orthorhombic F₂Ge [P2₁2₁2₁, no. 19], under biaxial strain of -3% in the (100) plane by rev-vdW-DF2 => average volume per atom 15.7 Å³/atom; vs experimental value: unstrained F2Ge (P212121): volume = 16.73 Å³/atom (diffraction)
hexagonal BaTl₂ [P6₃/mmc, no. 194], under biaxial strain of +1% in the (0001) plane by MACE-MPA-0 (machine-learned potential) => average volume per atom 35.7 Å³/atom
hexagonal As₇Co₃Eu₂Ni₉ [P6̄, no. 174] by PBE+U => average volume per atom 14.1 Å³/atom
hexagonal Fe₃Mn [P6̄m2, no. 187] by PET-OMat-S (machine-learned potential) => average volume per atom 10.2 Å³/atom
B1 TeZn by DFT (LDA) => average volume per atom 22.3 Å³/atom; vs experimental value: TeZn (F-43m): volume = 28.22 Å³/atom (diffraction)
InNaO [P4/mmm], +1% biaxial strain in the (001) plane by DFT-PBEsol => average volume per atom 16.9 Å³/atom
cubic perovskite CaMoO₃ [Pm3̄m, no. 221], pressure: 6 GPa by DFT (r2SCAN) => average volume per atom 11.8 Å³/atom; vs experimental value: CaMoO3 (Pnma) at ambient pressure: volume = 11.84 Å³/atom (diffraction)
rhombohedral NiPt [R3̄m, no. 166] by EAM (force field) => average volume per atom 12.7 Å³/atom